As measured, Co3B (Pnma) has an ordered moment of 1.116 μB (for Co, saturation magnetization). tricobalt boride [I-42m] was studied in DFT-HSE06, where its density of states within about 0.4 eV of the Fermi level equals 0.167 states/eV per atom, its spin polarisation near the Fermi level equals 11.10 % and its largest spin moment on one atom equals 1.919 μB.
vanadium monocarbide [Cmcm] was studied in HSEsol, where its density of states within about 0.2 eV of the Fermi level equals 0.328 states/eV per atom and its mean Fermi velocity equals 6.646 10⁵ m/s.
Within PET-MAD-S 1.6 (machine-learned potential), Ba2Ca2Hg4BiSb3 [Cm] is found to have a lowest optical phonon at the zone centre (negative if imaginary) of 17.73 cm⁻¹.
AgAuGa2Se4 [I-4] was studied in DFT-PBEsol, where its energy of formation equals -0.4 eV/atom.
tin(IV) sulfide [R-3m] (at 1 GPa) was studied in r²SCAN+D3(BJ) (remark: doubtful), where its hole mass (harmonic mean over directions) equals 0.698 m_e.
Within MVS, ZrSnPtS6 [P3m1] (+0.5% biaxial strain in the (0001) plane) is found to have a hole mass (harmonic mean over directions) of 1.948 m_e.
Within DFT-HSE06, In4B3P6Sb [R3m] is found to have a calculated band gap of 0.2 eV.
Ru2CoAgAl6 [Amm2] (at 20 GPa) was studied in DFT-r2SCAN, where its volume equals 12 Å³/atom.
Within rev-vdW-DF2, Mo2TiSe3Te3 [Cm] is found to have a calculated band gap of 0.0 eV.
barium dititanate [Pnma] (biaxially strained by -0.75% in the (100) plane) was studied in DFT-HSE06, where its calculated smallest direct gap equals 4.709 eV.
Within rev-vdW-DF2, HfCl4 [P2/c] (+2% biaxial strain in the (001) plane) (remark: doubtful) is found to have a hole mass (harmonic mean over directions) of 1.737 m_e.
Within HSE06+D3, C24H20Si [P-42_1c] (biaxially strained by +0.5% in the (110) plane) is found to have a calculated band gap of 5.1 eV.